Calculated properties

FeSi-type RuSi (space group P213), +2.4% biaxial strain in the (001) plane by DFT-PBEsol (remark: doubtful: the gap is so narrow that the bands may be crossed or inverted) → calculated minimum direct band gap 0.269 eV [observed: unstrained RuSi (P213): band gap 0.31 eV (activated resistivity)]
Ge3Si3N8 (space group P31c, No. 159), +1% isotropic strain within the (0001) plane by GLLB-SC → effective mass of electrons 0.37 m₀
MgTiO3 (space group R-3, No. 148), constrained to the MgSnO3 lattice by DFT-r2SCAN → wavenumber of the lowest-lying optical phonon at the Brillouin zone centre (negative if imaginary) 190.6 1/cm, average ε_∞ 4.402, long-wavelength refractive index n_∞ averaged over polarisation directions 2.098, birefringence n_∥ − n_⊥ relative to the optic axis -0.298 [observed: unstrained MgTiO3 (geikielite (hexagonal), R-3): refractive index 2.19 (mean index)]
W3MoSe8 (space group Imm2, No. 44), +3% [001] uniaxial strain by rev-vdW-DF2 → directional harmonic mean hole mass ⟨1/m_h*⟩⁻¹ 0.840 m₀
CdZn2STe2 (space group Cm, No. 8) by DFT-PBEsol → cell volume per atom 26.5 A^3/atom
SiC3 (space group P-4m2, No. 115) by PET-OMAD-S (machine-learned potential) → formation energy 0.39 eV/atom
TiPd2Ag (space group Fm-3m, No. 225) by PET-OMAD-S (machine-learned potential) (remark: without LO-TO splitting) → ω_max(Γ) 196 1/cm
YScGa2O6 (space group P-3m1), +3% biaxial strain in the (10-10) plane, other dimensions held by DFT-PBEsol → directional harmonic mean hole mass ⟨1/m_h*⟩⁻¹ 1.191 m₀, strain energy 24.27 meV/atom, avg. in-plane stress (+ = tension) 10.82 GPa